r2SCAN meta-GGA run on tetragonal Na2SrSiS4 (space group P-42_1m) finished: mean atomic volume = 27.6 Å³/atom
r2SCAN meta-GGA run on tetragonal niobium phosphide (space group I4_1md), (100) plane strained biaxially by -4.5% finished: computed band-gap energy = 0.00 eV; vs expt.: unstrained NbP (non-centrosymmetric tetragonal, I41md): band gap = 0 eV (metallic, no gap)